{"compound": "NbCoAl5", "space_group": "P4/mmm", "method": "r²SCAN", "DOS within ~0.2 eV of EF [states/eV per atom]": 0.445}
{"compound": "CrSn2", "space_group": "P6222, hexagonal", "system": "-1.5% biaxial strain in the (0001) plane", "method": "HSE", "DOS within ~0.2 eV of EF [states/eV per atom]": 0.406, "spin polarisation near the Fermi level [%]": -15.02, "largest on-site spin moment [μB]": 3.673}
{"compound": "ZnNi3", "space_group": "I4/mmm", "method": "GGA-PBEsol", "DOS within ~0.2 eV of EF [states/eV per atom]": 1.190, "avg. Fermi velocity vF [10⁵ m/s]": 1.984, "spin polarisation near the Fermi level [%]": -59.52, "largest on-site spin moment [μB]": 0.466}
{"compound": "Ti2NiLi5", "space_group": "I4/mmm, tetragonal", "system": "on the lattice of Ti2NiZn5", "method": "AM05", "DOS within ~0.2 eV of EF [states/eV per atom]": 0.973}
{"compound": "LuGa2Al2", "space_group": "I4/mmm, tetragonal", "method": "r2SCAN-L", "DOS within ~0.2 eV of EF [states/eV per atom]": 0.385}
{"compound": "ScTi4Mg5", "space_group": "P4/mmm, tetragonal", "method": "MS0", "DOS within ~0.2 eV of EF [states/eV per atom]": 0.742, "spin polarisation near the Fermi level [%]": 1.80, "largest on-site spin moment [μB]": 0.994}
{"compound": "Ag5Pd3Al", "space_group": "Imm2, orthorhombic", "system": "+2.4% biaxial strain in the (010) plane, other dimensions held", "method": "r²SCAN", "DOS within ~0.2 eV of EF [states/eV per atom]": 0.285, "strain energy [meV/atom]": 15.26, "mean biaxial stress (tension positive) [GPa]": 5.931}
{"compound": "CrRh4NiAl2", "space_group": "P4/mmm, tetragonal", "method": "TASK", "DOS within ~0.2 eV of EF [states/eV per atom]": 0.952, "spin polarisation near the Fermi level [%]": -1.38, "largest on-site spin moment [μB]": 3.268}
{"compound": "Cu6Sn", "space_group": "R-3m, rhombohedral", "method": "MS0", "DOS within ~0.2 eV of EF [states/eV per atom]": 0.292}
{"compound": "TiNb4C4", "space_group": "I4/m, tetragonal", "method": "HSE", "DOS within ~0.2 eV of EF [states/eV per atom]": 0.346}
{"compound": "CaIn", "space_group": "Pm-3m", "method": "LDA", "DOS within ~0.2 eV of EF [states/eV per atom]": 0.478, "avg. Fermi velocity vF [10⁵ m/s]": 8.630, "Voigt–Reuss–Hill shear modulus [GPa]": 23.10, "VRH Young's modulus [GPa]": 58.76, "second-order elastic constant C11 [GPa]": 54.26, "second-order elastic constant C12 [GPa]": 37.23}
{"compound": "ZrFePd2", "space_group": "I4/mmm, tetragonal", "method": "PBEsol+SOC", "DOS within ~0.2 eV of EF [states/eV per atom]": 0.772, "largest on-site spin moment [μB]": 2.548, "maximum absolute site-resolved orbital moment m_orb [μB]": 0.089}
{"compound": "fct FePt", "system": "+3% shear strain between [110] and [001]", "method": "LDA", "DOS within ~0.2 eV of EF [states/eV per atom]": 0.769, "avg. Fermi velocity vF [10⁵ m/s]": 4.354, "spin polarisation near the Fermi level [%]": -13.78, "largest on-site spin moment [μB]": 2.694, "strain energy [meV/atom]": 5.336, "shearing stress [GPa]": 4.304, "expt.": "FePt (P4/mmm): ordered moment = 2.8 μB (for Fe, by neutron diffraction, on a bulk sample)"}
{"compound": "Hf2CrNi", "space_group": "P4/mmm, tetragonal", "system": "on the lattice of Hf2CrPt", "method": "OFR2", "DOS within ~0.2 eV of EF [states/eV per atom]": 1.032, "avg. Fermi velocity vF [10⁵ m/s]": 2.937, "spin polarisation near the Fermi level [%]": -41.29, "largest on-site spin moment [μB]": 1.243}
{"compound": "AlW4", "space_group": "I4/m, tetragonal", "method": "LDA", "DOS within ~0.2 eV of EF [states/eV per atom]": 0.495}
{"compound": "CrPtPd6", "space_group": "P4/mmm, tetragonal", "method": "r2SCAN+SOC", "DOS within ~0.2 eV of EF [states/eV per atom]": 1.328, "largest on-site spin moment [μB]": 3.361, "maximum absolute site-resolved orbital moment m_orb [μB]": 0.080}